DFT results

Task: estimate the r2SCAN result for H6IrMgNa [F-43m, no. 216].
Answer: calculated widest gap near the Fermi level 3.964 eV and calculated gap between filled and empty levels 3.964 eV

Experimentally, undoped PtS2 (P-3m1) has a band gap of 0.95 eV (layer-type structure).
Task: estimate the HSE06 result for a cobalt substitutional on platinum in 1T-platinum(IV) sulfide (with 16.7% cobalt).
Answer: calculated widest gap near the Fermi level 0.551 eV and calculated gap between filled and empty levels 0.000 eV

Task: estimate the DD-RSH-CAM result for a neutral interstitial copper atom in F5MnSc [C2/c, no. 15] (periodic cell with 28 atoms).
Answer: calculated widest gap near the Fermi level 3.869 eV, calculated gap between filled and empty levels 3.869 eV, net spin moment of the cell 19 μB and largest spin moment on one atom 4.518 μB

Q: What does HSE06 give for an aluminum substitutional on zinc (site 4 of 4) in ordered BeZn2Se0.5Te2.5 [Cm, no. 8] (1-in-12 replacement)?
A: The calculated widest gap near the Fermi level is 2.256 eV and the calculated gap between filled and empty levels is 0.000 eV.

Q: What does HSE06 give for a nitrogen substitutional on arsenic in ordered AlP0.25As0.5Sb0.25 [Amm2, no. 38] (1-in-12 replacement)?
A: The calculated widest gap near the Fermi level is 0.933 eV and the calculated gap between filled and empty levels is 0.933 eV.

Task: estimate the r2SCAN+rVV10 result for B substituting for Si in Sr2ZnSi2O7 [P-421m] (1 in 8).
Answer: calculated widest gap near the Fermi level 3.585 eV and calculated gap between filled and empty levels 0.960 eV

Experimentally, Mg2Ge (Fm-3m) has a band gap of 0.55 eV (cubic).
Q: What does mBEEF give for antifluorite Mg2Ge [Fm-3m]?
A: The calculated widest gap near the Fermi level is 0.519 eV and the calculated gap between filled and empty levels is 0.519 eV.

Task: estimate the HSEsol result for a neutral missing rubidium atom in ordered K0.5Rb0.5UO3 [Fm-3m, no. 225] (periodic cell with 40 atoms) (remark: doubtful).
Answer: calculated widest gap near the Fermi level 2.747 eV

Q: What does HSE06 give for an indium substitutional on tin (site 3 of 3) in BaS4Sn3 [Pm, no. 6] (1-in-12 replacement)?
A: The calculated widest gap near the Fermi level is 0.846 eV and the calculated gap between filled and empty levels is 0.000 eV.

Task: estimate the LDA result for a zinc substitutional on mercury in Ag2HgS4Si [Pmn21, no. 31] (1-in-4 replacement).
Answer: calculated widest gap near the Fermi level 0.511 eV and calculated gap between filled and empty levels 0.511 eV

Experiment gives In3PAs2 (alloy, F-43m) a band gap of 0.7 eV (0 K, transmission edge and photoluminescence).
Q: What does HSE06 give for In3PAs2 [Cm]?
A: The calculated widest gap near the Fermi level is 0.697 eV and the calculated gap between filled and empty levels is 0.697 eV.

Q: What does HSE06+SOC give for Cu2KNbSe4 [Pm, no. 6]?
A: The calculated widest gap near the Fermi level is 2.498 eV and the calculated gap between filled and empty levels is 2.498 eV.

Task: estimate the r2SCAN+D3(BJ)-ATM result for Ba2BiKO5 [Immm, no. 71].
Answer: calculated widest gap near the Fermi level 2.070 eV and calculated gap between filled and empty levels 2.070 eV

Task: estimate the HSE06 result for S5TeZn6 [C2, no. 5].
Answer: calculated widest gap near the Fermi level 2.767 eV and calculated gap between filled and empty levels 2.767 eV

Task: estimate the HSE06 result for HfSnPt2Se8 [P2/m].
Answer: calculated widest gap near the Fermi level 0.818 eV and calculated gap between filled and empty levels 0.818 eV

In experiments on undoped CaTiO3 (perovskite, Pnma), the band gap is 3.56 eV.
Task: estimate the GW (G0W0 from r2SCAN) result for a copper substitutional on calcium in orthorhombic perovskite calcium titanium oxide (1-in-8 replacement) (remark: doubtful).
Answer: calculated widest gap near the Fermi level 2.981 eV